Simulation summary

According to PET-OMat-S+D3(BJ) (machine-learned potential), AgHSe (Aem2, orthorhombic) has an atomic volume of 20 Å³/atom. According to r²SCAN, HfZrLi2 (P4mm) has an E_form of 0.1 eV/atom. According to WC, SnSi5 (I-4m2) (+3% uniaxial strain along [001], other dimensions held) has a computed energy gap of 0.2 eV. According to r²SCAN, NaHgBiF6 (P3) has a bulk modulus B0 of 86 GPa. At the PBEsol level, HfZrSnSe5Te (Cm, monoclinic) (remark: doubtful: it includes the strain energy of another functional's geometry) shows an E_form of -0.9 eV/atom. According to PET-OMat-S (machine-learned potential), Zr2AlC (P63/mmc, hexagonal) (on the lattice of Nb2AlC) (remark: without LO-TO splitting) has an ω_max(Γ) of 650 1/cm. According to PBEsol, Cs2MgC2O6 (R-3m, rhombohedral) has a bulk modulus B0 of 26 GPa. According to HSE06, Nb2MoO8 (P1, triclinic) (+2.4% biaxial strain in the (001) plane) has a computed Eg (direct) of 4.034 eV. According to PBEsol, Ti3Ru2Ga (P4/mmm, tetragonal) (remark: without LO-TO splitting) has an ω_max(Γ) of 330 1/cm. According to r²SCAN, ZnCuGaAl (Cmme, orthorhombic) has an electron-phonon interaction constant lambda of 0.511 and a mean free path le of conduction electrons at 300 K of 10.56 nm. According to PBEsol, Cs2ZnF5 (P4/mmm) has a wavenumber of the lowest-lying optical phonon at the Brillouin zone centre (negative if imaginary) of 53.48 1/cm. According to RPA@r2SCAN, InSnP (F-43m) has an E_form of 0.4 eV/atom. At the RPA@r2SCAN level, Ga3AlN3As (P3m1, trigonal) shows an E_form of -0.4 eV/atom. According to MACE-MPA-0 (machine-learned potential), Ni3In (Pm-3m, cubic) (+2% uniaxial strain along [110]) has an atomic volume of 13 Å³/atom. At the MACE-MPA-0 (machine-learned potential) level, VSb2 (I4/mcm, tetragonal) (on the lattice of FeSb2) shows a wavenumber of the lowest-lying optical phonon at the Brillouin zone centre (negative if imaginary) of 102.5 1/cm. According to LDA, TiHfAu (P-3m1) has a computed energy gap of 0.0 eV. According to PBEsol, RbNbCl6 (R-3) (at 8 GPa) has an atomic volume of 21 Å³/atom. At the HSE06 level, α-SnS (Pnma, orthorhombic) (+3% biaxial strain in the (001) plane) shows a cell length a of 11.74 Å, a b-axis lattice constant of 4.084 Å, a c-axis lattice parameter of 4.320 Å, a volumetric mass density of 4.836 g cm⁻³, a mean nearest-neighbour distance of 2.600 Å and a minimum first-shell coordination distance d_min of Sn of 2.600 Å. In the lab, SnS (Pnma) shows a = 11.2, b = 3.987, c = 4.334 Å (diffraction, on the paper's own axes). In the lab, unstrained SnS (Pnma) shows a density of 5.08 g/cm³ (288 to 298 K). At the PBEsol level, Ba2IrCu (Amm2) shows a bulk modulus B0 of 35 GPa. At the PBE0 level, Cu2InGaTe4 (I-4, tetragonal) (+2.25% biaxial strain in the (110) plane) shows a computed energy gap of 1.5 eV. As measured, Cu2InGaTe4 (alloy, I-42d) has a band gap of 1.27 eV (film, optical absorption). According to optB88-vdW, Sr2Ga3Al5 (P-4m2, tetragonal) has a N(E) within ~0.2 eV of EF of 0.236 states/eV per atom. According to r²SCAN, Na2LaScSeS3 (Pm) (+2% biaxial strain in the (010) plane, other dimensions held) has a wavenumber of the lowest-lying optical phonon at the Brillouin zone centre (negative if imaginary) of 58.41 1/cm, a mean high-frequency relative permittivity of 5.201 and a mean long-wavelength refractive index of 2.281. According to r2SCANh, MgHg2Zn3Te6 (P3m1, trigonal) has an atomic volume of 32 Å³/atom. According to PET-OMAD-S (machine-learned potential), ScTiW4 (F-43m, cubic) has an isotropic aggregate VP of 4.882 km/s, a vt (polycrystal) of 2.506 km/s and a Debye characteristic temperature from elastic data of 322.2 K. At the GFN1-xTB (tight binding) level, SnGe4 (C2/m, monoclinic) shows an atomic volume of 26 Å³/atom. At the r²SCAN level, PbSr3S4 (P4/mmm, tetragonal) (on the lattice of BaSr3S4) (remark: without LO-TO splitting) shows an ω_max(Γ) of 232 1/cm. According to PBEsol, RbAlC2O6 (R-3, rhombohedral) has an atomic volume of 12 Å³/atom. At the PET-OMat-S (machine-learned potential) level, TiCu2Ir (Fm-3m, cubic) shows an E_form of -0.1 eV/atom. At the r²SCAN level, ZrAg5 (P-62m, hexagonal) shows an electron-phonon resistivity at 300 K of 23 μΩ cm. At the PBEsol level, ZnScTlSSe3 (P1, triclinic) (remark: doubtful) shows a mean high-frequency relative permittivity of 8.831 and a mean long-wavelength refractive index of 2.972. At the PBEsol level, CdZrZnSn (Pmmm) shows a bulk modulus B0 of 98 GPa. At the LDA level, MgZn3S4 (P-43m) (-3% biaxial strain in the (001) plane) shows a computed energy gap of 2.3 eV. In experiments on Zn0.75Mg0.25S (alloy, P63mc), the band gap is 3.95 eV (film, 300 K, optical transmission).